| Formula | Space group | Case | experiment | Method | Atomic volume [A^3/atom] |
|---|---|---|---|---|---|
| lithium oxide | Pnma | -1.5% axial strain in the [001] direction | unstrained Li2O (Fm-3m): volume 8.23 Å³/atom (diffraction) | hybrid DFT (HSE06) | 7.5 |